Task: estimate the r2SCAN with independent particles and G0W0's gap, where absorption reaches 1 per μm result for rock-salt AgBr (Fm-3m) (on the r2SCAN structure) (remark: by direct transitions alone, 1.51 eV above the indirect gap).
Answer: computed optical (excitonic) gap 4.12 eV
Experimentally, AgBr (Fm-3m) has a band gap of 2.5 eV (powder, UV-vis diffuse reflectance).

Task: estimate the HSE06 result for the C–vacancy complex (C_N–V_N) in hexagonal BN (remark: C_N–v_N(-1) is lower with its parts further apart).
Answer: total magnetic moment in charge state -1 1 Bohr magnetons

Task: estimate the r2SCAN result for Ca₃AuZn₃ (C2/m, monoclinic).
Answer: electric field gradient Vzz at Au -11.4 ×10²¹ V/m², Au-site field-gradient asymmetry parameter 0.83, modulus of the gold nuclear quadrupole coupling e²Qq/h 151 MHz and max. NQR freq. (Au) 83.7 MHz

Task: estimate the r2SCAN result for TiIrAl₃ (Pm3̄m, cubic) (remark: With all its spins parallel, the crystal lies 34 meV per spin above this order in r2SCAN, which is far more than in the model. So its spins don't follow the model, and none of these values can be relied on).
Answer: Neel temperature 90 K, mean-field ordering temperature 111 K, asymptotic Curie temperature 49 K, bandwidth of spin-wave excitations 145 meV and maximum magnon propagation speed 39 km/s

Task: estimate the r2SCAN result for Ca₅PdPt₂ (I4/mcm, tetragonal).
Answer: electric field gradient Vzz at Pt -19.6 ×10²¹ V/m² and Pt-site field-gradient asymmetry parameter 0.07

Task: estimate the r2SCAN with HSE06 band edges result for Cl at the O position (Cl_O) in Lu₆Ge₄O₁₇ (P2/c, monoclinic) (Wyckoff position 4g (0.49, 0.42, 0.61), chemical potential limit giving the lowest defect formation energy).
Answer: defect formation energy at the valence band maximum (q = +1) -1.94 eV

Q: What does HSE06 give for Si vacancy in Cd2SnSiAs4 (I-4) (remark: further charges may be stable)?
A: The transition level (0/2+) above Ev is 0.12 eV and the transition level (0/2+) below Ec is 0.79 eV.

Task: estimate the r2SCAN result for HgZnS2 (Pmc21).
Answer: hole effective mass including the polaron correction 0.72 mₑ

Q: What does r2SCAN with HSE06 band edges give for a Mg interstitial (Mgᵢ) in Li₂MgBr₄ (Cmmm, orthorhombic) (at the defect's most favorable μ limit)?
A: The E_form (EF at midgap) is -0.88 eV.

Q: What does r2SCAN + spin-orbit coupling give for CaCo₄Zn₈ (I4/mmm, tetragonal)?
A: The local orbital moment on Ca for spin quantisation along the c axis is -0.002 Bohr magnetons and the m_orb(Ca) for M ∥ a is -0.002 Bohr magnetons.

Task: estimate the r2SCAN result for VNiRhIr (Pmmm).
Answer: Ni-site field-gradient asymmetry parameter 0.01

Q: What does r2SCAN with HSE06 band edges give for N at the O position (N_O) in CaFe2O4-type MgAl₂O₄ (Wyckoff 4c, x = 0.3, y = 0.25, z = 0.83, in the chemical potential limit that most favors the defect)?
A: The E_form (EF at midgap) is 1.29 eV.